With PBE, we obtain for TiSi2O6 in C222 (-2.4% uniaxial strain along [010], other dimensions held) an energy relative to the unstrained structure of 4.398 meV atom⁻¹ and an axial stress under uniaxial loading (tensile positive) of -3.316 GPa. With LDA, we obtain for Cd6S2SeTe3 in Cm (+2% biaxial strain in the (001) plane) a largest S–ligand distance in the first coordination shell of 2.571 Å and a strain perpendicular to the (001) plane of -2.485 %. With PET-OMAD-S (machine-learned potential), we obtain for TaNO in C2/m (+1% biaxial strain in the (001) plane) an average volume per atom of 13.6 Å³/atom. As measured, unstrained TaNO (C2/m) has a volume of 13.51 Å³/atom (diffraction). With MACE-MPA-0 (machine-learned potential), we obtain for Al2GaInN4 in P3m1 (remark: without LO-TO splitting) an ω_max(Γ) of 782 cm-1. With PBE+U, we obtain for CoRh8EuSi2 in I4_1/amd a ΔEf of -0.34 eV/atom. With PET-OMat-S+D3(BJ) (machine-learned potential), we obtain for In3P2As in Cm (-3% biaxial strain in the (001) plane) an average volume per atom of 25.5 Å³/atom. Calculations on SnGe in P3m1 (+2.4% biaxial strain in the (0001) plane) with PBEsol yield a strain perpendicular to the (0001) plane of -1.174 %. Calculations on a sheet of In6TeSSe4 with PBE+D3(BJ) (remark: doubtful: a label or description may not fit the structure that was computed) yield a calculated minimum direct energy gap of 1.351 eV. With r2SCAN, we obtain for Al3Ir in R-3m (-1.6% uniaxial strain along [1-100]) an average volume per atom of 14.9 Å³/atom. With rev-vdW-DF2, we obtain for Hg2Mg2SSeTe2 in P4mm an electronic DOS in a window of about ±0.2 eV centered on the Fermi energy of 0.260 states/eV per atom. With PBEsol, we obtain for SnCuF6 in R-3 (+1% uniaxial strain along [0001]) a mean ε_trans of -0.643 %. With PBE, we obtain for PtHfSSe3 in P3m1 (remark: doubtful: so small a gap may close between the k-points) a calculated E_gap of 0.04 eV. With r2SCAN, we obtain for CdHgSe2 in P-4m2 a Hill shear modulus of 14.35 GPa, a VRH-averaged elastic modulus E of 39.34 GPa, an energy difference ΔE with respect to the Pmn21 phase of 0.79 meV atom⁻¹, a VRH Poisson's ratio of 0.371, a longitudinal acoustic velocity (polycrystalline average) of 3.238 km s⁻¹ and an aggregate shear-wave velocity VS of 1.467 km s⁻¹. With MACE-MPA-0 (machine-learned potential), we obtain for ZrSi2-type HfSi2 an average volume per atom of 16.1 Å³/atom. In experiments on it, the volume is 16.23 Å³/atom (diffraction). With PBE, we obtain for NiPdV in Imm2 an average volume per atom of 13.0 Å³/atom. With PBEsol, we obtain for Ti2TaNb2N5 in C2/m (+2% biaxial strain in the (010) plane) an electronic DOS in a window of about ±0.2 eV centered on the Fermi energy of 0.420 states/eV per atom, an energy relative to the unstrained structure of 13.83 meV atom⁻¹ and an avg. in-plane stress (+ = tension) of 10.83 GPa. Calculations on Tl3AsSe2S in Cm with RPBE yield an average volume per atom of 36.2 Å³/atom. Calculations on MnSrSi2 in I4/mmm (at 2 GPa) with PBE yield a relative volume change of -3.249 %. With MACE-MPA-0 (machine-learned potential), we obtain for Ta3HfN4 in P-6m2 an average volume per atom of 10.9 Å³/atom. Calculations on Rb2TeCl3Br3 in R3m (on the lattice of K2TeCl3Br3) with PBEsol yield a calculated E_gap of 2.04 eV. Calculations on SnSi3CGe3 in Pmm2 (-1.2% biaxial strain in the (001) plane) with r2SCAN yield a lattice constant a of 3.713 Å, a b of 7.617 Å, a unit-cell edge length c of 5.395 Å, a theoretical density of 4.710 g cm⁻³, a mean nearest-neighbor separation of 2.207 Å and a min. Sn–1NN distance of 2.529 Å. With PBE+SOC, we obtain for a sheet of SbNbC2 (-1.2% uniaxial strain in its plane, at right angles to a shortest lattice vector) an electron band mass of 0.25 m0. With GFN1-xTB (tight binding), we obtain for ZrSe3 in P21/m (-1% uniaxial strain along [010]) an average volume per atom of 21.9 Å³/atom. In experiments on unstrained ZrSe3 (P21/m), the volume is 23.89 Å³/atom (diffraction). Calculations on PbSi2C2Sn in P3m1 with PBE (remark: doubtful: it includes the strain energy of another functional's geometry) yield a ΔEf of 0.11 eV/atom.